DFT results

Compound, Symmetry, experiment, Method, Cell volume per atom [Å3/atom]
Gd₁₂Nb₃SbO₂₈, C2/m, -, r2SCAN, 13.7
cubic thallium iodide, -, volume = 36.99 Å³/atom (diffraction), r²SCAN+rVV10, 36.7
Nb₁₁Al₄, P2/m, -, r2SCAN, 17.4
TaCo₆Al₅, Cmmm, -, r2SCAN, 12.0
CaCu₉Ga₄, I4/mcm, -, r2SCAN, 14.1
Cu₂CdGeTeSe₃, Cm, -, r2SCAN, 24.4
zinc-blende indium phosphide, -, volume = 25.27 Å³/atom (diffraction), r2SCAN, 25.8
YZrB4, Pmmm, -, r2SCAN, 11.2
Ta₂PdS₆, C2/m, volume = 19.25 Å³/atom (diffraction), rev-vdW-DF2, 19.4
HfTi₂O₆, C2/m, -, r2SCAN, 11.5
Ni₂Pt₃, Cmmm, -, r2SCAN, 13.6
CaZnSi₂As₄, I4̄, -, r2SCAN, 24.0
La₂₄MgTi₇O₄₈, Cm, -, HSE06, 16.0
cubic silver phosphate, -, volume = 13.68 Å³/atom (diffraction), r²SCAN+rVV10, 13.4
ordered Hf₀.₇₅Ti₀.₂₅N, R3̄m, -, r2SCAN, 11.1
monoclinic barium bismuthate, C2/m, volume = 16.51 Å³/atom (diffraction), r²SCANh, 16.4